{"compound": "TiZrSr2O6", "space_group": "C2/m", "method": "MACE-MPA-0+D3(BJ) (machine-learned potential)", "remark": "without LO-TO splitting", "highest zone-center phonon frequency [cm⁻¹]": 798}
{"compound": "SrCoO6Cl", "space_group": "P312", "method": "LDA+U", "remark": "without LO-TO splitting", "highest zone-center phonon frequency [cm⁻¹]": 758}
{"compound": "ZrNiF6", "space_group": "Fm-3m", "method": "HSE06", "remark": "without LO-TO splitting", "highest zone-center phonon frequency [cm⁻¹]": 669}
{"compound": "BaKSb", "space_group": "F-43m", "method": "WC", "remark": "without LO-TO splitting", "highest zone-center phonon frequency [cm⁻¹]": 117}
{"compound": "SnTaS3Se", "space_group": "P3m1", "method": "rVV10", "remark": "without LO-TO splitting", "highest zone-center phonon frequency [cm⁻¹]": 339}
{"compound": "AlGa3N3Sb", "space_group": "Cm", "system": "+2.4% biaxial strain in the (001) plane", "method": "PET-OMat-S (machine-learned potential)", "remark": "without LO-TO splitting", "highest zone-center phonon frequency [cm⁻¹]": 566}
{"compound": "GeO", "space_group": "Imm2", "system": "at 4 GPa", "method": "LDA", "remark": "without LO-TO splitting", "highest zone-center phonon frequency [cm⁻¹]": 554}
{"compound": "Co2MoB2", "space_group": "I4/mmm", "method": "PET-OMat-S (machine-learned potential)", "remark": "without LO-TO splitting", "highest zone-center phonon frequency [cm⁻¹]": 696}
{"compound": "SnK2TeO6", "space_group": "R3", "method": "PBEsol", "remark": "without LO-TO splitting", "highest zone-center phonon frequency [cm⁻¹]": 646}
{"compound": "Pt5Mg", "space_group": "Cmmm", "system": "+0.75% uniaxial strain along [100]", "method": "r2SCAN", "remark": "without LO-TO splitting", "highest zone-center phonon frequency [cm⁻¹]": 288}
{"compound": "Al3BN4", "space_group": "P-43m", "system": "+0.5% biaxial strain in the (110) plane", "method": "PBEsol", "remark": "without LO-TO splitting", "highest zone-center phonon frequency [cm⁻¹]": 755}
{"compound": "AlCuMg4", "space_group": "I422", "method": "PBEsol", "remark": "without LO-TO splitting", "highest zone-center phonon frequency [cm⁻¹]": 322}
{"compound": "SnZnCuTi", "space_group": "Pmmm", "method": "vdW-DF-C09", "remark": "without LO-TO splitting", "highest zone-center phonon frequency [cm⁻¹]": 290}
{"compound": "Cs2Li4Br5Cl", "space_group": "I-42m", "system": "+1.2% shear strain between [100] and [001]", "method": "PBEsol", "remark": "without LO-TO splitting", "highest zone-center phonon frequency [cm⁻¹]": 377}
{"compound": "Hg2Mg2STe3", "space_group": "Pmm2", "method": "PBEsol", "remark": "without LO-TO splitting", "highest zone-center phonon frequency [cm⁻¹]": 339}
{"compound": "L10 PtV", "system": "+4.5% biaxial strain in the (100) plane, other dimensions held", "method": "LDA", "remark": "without LO-TO splitting", "highest zone-center phonon frequency [cm⁻¹]": 162}
{"compound": "Hf2B3C", "space_group": "Imm2", "method": "r2SCAN", "remark": "without LO-TO splitting", "highest zone-center phonon frequency [cm⁻¹]": 864}
{"compound": "VZrSe2Te2", "space_group": "P2/m", "method": "rVV10", "remark": "without LO-TO splitting", "highest zone-center phonon frequency [cm⁻¹]": 240}
{"compound": "Y3Al2InN6", "space_group": "C2/m", "method": "r2SCAN", "remark": "without LO-TO splitting", "highest zone-center phonon frequency [cm⁻¹]": 687}
{"compound": "Cu2AuPtPd", "space_group": "Cm", "method": "PET-OMat-S (machine-learned potential)", "remark": "without LO-TO splitting", "highest zone-center phonon frequency [cm⁻¹]": 196}
{"compound": "AlCd2AgSe4", "space_group": "I-42m", "method": "r2SCAN", "remark": "without LO-TO splitting", "highest zone-center phonon frequency [cm⁻¹]": 347}
{"compound": "K2NaAuO", "space_group": "P4/mmm", "method": "SOGGA11", "remark": "without LO-TO splitting", "highest zone-center phonon frequency [cm⁻¹]": 274}
{"compound": "In3Al2P5", "space_group": "I-4m2", "system": "+2% biaxial strain in the (001) plane", "method": "PBEsol", "remark": "without LO-TO splitting", "highest zone-center phonon frequency [cm⁻¹]": 406}
{"compound": "YInGe2O7", "space_group": "C2", "method": "r2SCAN", "remark": "without LO-TO splitting", "highest zone-center phonon frequency [cm⁻¹]": 918}
{"compound": "SnZnCaBa", "space_group": "F-43m", "method": "PBEsol", "remark": "without LO-TO splitting", "highest zone-center phonon frequency [cm⁻¹]": 135}
{"compound": "CaO", "system": "-0.8% biaxial strain in the (111) plane", "method": "PBEsol", "remark": "without LO-TO splitting", "highest zone-center phonon frequency [cm⁻¹]": 282, "observed": "unstrained CaO (Fm-3m): highest zone-centre phonon = 295 cm⁻¹ (infrared dielectric response)"}
{"compound": "Al2RhNb", "space_group": "P4/mmm", "method": "PBEsol", "remark": "without LO-TO splitting", "highest zone-center phonon frequency [cm⁻¹]": 379}
{"compound": "Ga4HgSb4Te", "space_group": "R3m", "method": "r2SCAN", "remark": "without LO-TO splitting", "highest zone-center phonon frequency [cm⁻¹]": 222}
{"compound": "BiAlF6", "space_group": "R-3", "system": "on the lattice of BiGaF6", "method": "PBEsol", "remark": "without LO-TO splitting", "highest zone-center phonon frequency [cm⁻¹]": 591}
{"compound": "PbCaO2S", "space_group": "P4mm", "method": "PBEsol", "remark": "without LO-TO splitting", "highest zone-center phonon frequency [cm⁻¹]": 478}
{"compound": "AlWO4", "space_group": "Cmmm", "system": "+3.6% biaxial strain in the (010) plane", "method": "HSE06", "remark": "without LO-TO splitting", "highest zone-center phonon frequency [cm⁻¹]": 836}
{"compound": "TlLi2AsI6", "space_group": "R-3", "method": "MACE-MPA-0 (machine-learned potential)", "remark": "without LO-TO splitting", "highest zone-center phonon frequency [cm⁻¹]": 215}